First-principles data

- SrPt2Ge [P63/mmc], (10-10) surface, 7.5 Å film: r²SCAN+SOC work function 3.63 eV
- hcp Ba [P63/mmc]: MS-PBEl volume 68.4 Å³/atom [lab value: Ba (Im-3m): volume = 62.50 Å³/atom (5 K, diffraction)]
- LaPbO2Cl [P2_1/m]: GGA-PBEsol lowest optical phonon at the zone centre (negative if imaginary) 60.29 cm⁻¹
- Mg5GaSn [P4/mmm], point defect Si_Ga, substitution level 1/8: SG4 substitution energy 0.13 eV